Q: What does HSE give for Nb₂Ba₃O₇ (I4/mmm)?
A: The formation energy per atom is -2.85 eV atom⁻¹.

Task: estimate the r2SCAN+U result for NiGaMo2O8 (P1).
Answer: formation energy per atom -1.86 eV atom⁻¹

Q: What does r2SCANh give for Ta₃Ba₂RbO₁₀ (P4/mmm)?
A: The formation energy per atom is -3.17 eV atom⁻¹.

Task: estimate the r²SCAN result for CrB (Cmcm).
Answer: formation energy per atom -0.42 eV atom⁻¹
In the lab, CrB (Cmcm) shows a formation enthalpy of -75.4 kJ/mol (orthorhombic).

Q: What does HSEsol give for Zn₄Te₃S (Pmn2₁)?
A: The formation energy per atom is -0.65 eV atom⁻¹.

Task: estimate the r²SCAN result for HfSbTe (Immm).
Answer: formation energy per atom -0.73 eV atom⁻¹

Q: What does r2SCAN+D4 give for Nb₂AsS₁₀ (P2₁2₁2)?
A: The formation energy per atom is -0.60 eV atom⁻¹.

Q: What does r2SCAN+rVV10 give for SbTeS₃ (P2₁/m)?
A: The formation energy per atom is 0.00 eV atom⁻¹.

Q: What does r²SCAN give for Gd₂SrSe₄ (I-42d)?
A: The formation energy per atom is -2.18 eV atom⁻¹.

Task: estimate the r2SCAN+D4 result for tsumoite (bismuth monotelluride).
Answer: formation energy per atom -0.22 eV atom⁻¹
Measurements on BiTe (P-3m1) find a formation enthalpy of -34 kJ/mol (298 K, EMF of concentration cells).

Task: estimate the r²SCAN result for calcite-type indium borate (R-3c).
Answer: formation energy per atom -2.29 eV atom⁻¹

Q: What does r²SCAN give for Cd₂AuAg (Fm-3m)?
A: The formation energy per atom is -0.16 eV atom⁻¹.

Q: What does GGA-PBEsol give for Ga₉Co₂La (P6/mmm)?
A: The formation energy per atom is -0.37 eV atom⁻¹.

Task: estimate the r²SCAN result for ZnIrTb₂ (P2₁/m).
Answer: formation energy per atom -0.72 eV atom⁻¹

Q: What does GGA-PBEsol give for Sc₅S₆ (C2/m)?
A: The formation energy per atom is -2.06 eV atom⁻¹.

Task: estimate the r²SCAN result for Au₂CaSi₂ (I4/mmm).
Answer: formation energy per atom -0.51 eV atom⁻¹